Calculated properties

When cubic BaSnO$_{3}$ is calculated with SCAN, the bulk modulus is 156 GPa. When BaSnO3 (Pm-3m) is measured, the bulk modulus is 178 GPa (cubic perovskite, powder, high-pressure x-ray diffraction).
When ε-FeSi (P2$_{1}$3) is calculated with vdW-DF2, the bulk modulus is 168 GPa. In the lab, FeSi (P213) shows a bulk modulus of 176 GPa (B20, single crystal, single-crystal X-ray diffraction).
We ran r2SCAN on CdSb (Pbca) and found that its bulk modulus is 46 GPa.
We ran vdW-DF-cx on LuMnO$_{3}$ (P6$_{3}$cm) and found that its bulk modulus is 172 GPa.
When chalcopyrite ZnSnAs$_{2}$ (I-42d) is calculated with LAK, the bulk modulus is 57 GPa.
When B1 SrSe is calculated with revTPSS, the bulk modulus is 43 GPa. When it is measured, the bulk modulus is 46.7 GPa (298 K, isothermal).
We ran PBE0 on NaCl-type SnTe and found that its bulk modulus is 44 GPa. In experiments on it, the bulk modulus is 44.7 GPa (cubic, single crystal, 150 K, from single-crystal elastic constants).
When TmPO4 (I41/amd) is calculated with revPBE, Reuss's bound, as under hydrostatic pressure, the bulk modulus is 122 GPa. Experiment gives it a bulk modulus of 135 GPa (zircon, high-pressure powder XRD).